Simulation summary

(11-20)-oriented TiTaC2 surface (#166), 9.3 Å film by r2SCAN meta-GGA -> E_vac − EF 3.93 eV
(100)-oriented TiVGe2Si2 surface (#5), 8.3 Å film by GGA-PBEsol -> E_vac − EF 4.33 eV
(0001)-oriented hexagonal tantalum disilicide surface, 8.8 Å film by GGA-PBEsol -> E_vac − EF 4.28 eV; vs experiment: TaSi2 (P6222): work function 4.71 eV (298 K)
(0001)-oriented TaMo4 surface (#166), 18.2 Å film by SCAN -> E_vac − EF 4.01 eV
(100)-oriented Hf4CN surface (#65), 11.4 Å film by GGA-PBEsol -> E_vac − EF 3.14 eV
TiVS2Se2, nanosheet by GGA-PBE -> E_vac − EF 5.29 eV
(100)-oriented Cu2Sb-type manganese aluminum germanide surface (#129), 3.8 Å film by rVV10 -> E_vac − EF 4.58 eV
NiFe, (101) film, about 10 Å thick ({111} on the underlying cubic axes) by r2SCAN meta-GGA -> E_vac − EF 4.97 eV
(111)-oriented face-centered cubic metallic silver surface, 4.7 Å film by GGA-PBE -> E_vac − EF 4.60 eV; vs experiment: work function 4.5 eV (single crystal, (111) face, 298 K, UPS secondary electron cutoff)
columbium carbide, thin film exposing the (0001) face, about 9 Å thick by GGA-PBEsol -> E_vac − EF 3.65 eV
GaSBr, As substituting for S in a sheet, 8.33% As by GGA-PBEsol (remark: doubtful) -> E_vac − EF 6.05 eV
SnSb (Pmna), (100) surface, 9.0 Å film by GGA-PBEsol -> E_vac − EF 4.14 eV
(11-20)-oriented NbWCN surface (#156), 4.4 Å film by r²SCAN+SOC -> E_vac − EF 4.18 eV
(111)-oriented cobalt metal surface (#225), 12.2 Å film by GGA-PBEsol -> E_vac − EF 5.12 eV; vs experiment: Co (fcc, Fm-3m): work function 5 eV
(11-20)-oriented Au2CuSn3 surface (#167), 7.4 Å film by GGA-PBE -> E_vac − EF 4.08 eV
(001)-oriented fcc elemental lithium surface, 17.2 Å film by GGA-PBE -> E_vac − EF 3.13 eV; vs experiment: Li (bcc, Im-3m): work function 2.93 eV (298 K)
(100)-oriented CoCu2 surface (#12), 18.4 Å film by GGA-PBEsol -> E_vac − EF 5.07 eV
(010)-oriented SnGe4Si surface (#44), 4.1 Å film, hydrogen-capped by AM05 (remark: doubtful) -> E_vac − EF 4.82 eV
(010)-oriented α-elemental gallium surface, 11.6 Å film by MS2 -> E_vac − EF 4.44 eV; vs experiment: Ga (Cmce): work function 4.2 eV
ScAsSe2Te (#160), nanosheet, 3 layers by PBE+D3(BJ) (remark: doubtful) -> E_vac − EF 6.35 eV
zinc aluminum sulfide (#160), nanosheet, 1 layer by rVV10 (remark: doubtful) -> E_vac − EF 3.26 eV
(10-10)-oriented NiAs-type SnCu surface (#194), 10.7 Å film by DFT-LDA -> E_vac − EF 4.65 eV
(100)-oriented SrCu2Sb2 surface (#129), 6.8 Å film by r2SCAN meta-GGA -> E_vac − EF 4.14 eV
(100)-oriented ZrCuSiP surface (#129), 7.1 Å film by r2SCAN meta-GGA -> E_vac − EF 4.72 eV
(001)-oriented orthorhombic tungsten hemicarbide surface, 7.8 Å film by GGA-PBEsol -> E_vac − EF 4.06 eV; vs experiment: W2C (phase not stated): work function 4.58 eV (thermionic emission)
(111)-oriented CaF2-type cobalt disilicide surface, 9.3 Å film by r2SCAN meta-GGA -> E_vac − EF 5.34 eV; vs experiment: CoSi2 (Fm-3m): work function 4.62 eV (polycrystal)
(110)-oriented pyrite-type palladium diselenide surface, 6.6 Å film by GGA-PBE -> E_vac − EF 4.97 eV; vs experiment: PdSe2 (puckered pentagonal layered, Pbca): work function 4.88 eV (film, 20 layers, Kelvin probe force microscopy)
zirconium trialuminide, thin film exposing the (100) face, about 8 Å thick, with Ir for the outermost Al by r²SCAN+rVV10 -> E_vac − EF 4.21 eV
ruthenium monoaluminide, thin film exposing the (110) face, about 11 Å thick by r²SCAN+SOC -> E_vac − EF 4.77 eV
(11-20)-oriented cadmium tin diphosphide surface (#160), 6.3 Å film by GGA-PBE -> E_vac − EF 5.10 eV
(010)-oriented TaTiSi2 surface (#26), 10.0 Å film by GGA-PBEsol -> E_vac − EF 4.24 eV
(100)-oriented orthorhombic TiNiSi surface, 12.2 Å film by GGA-PBEsol -> E_vac − EF 4.75 eV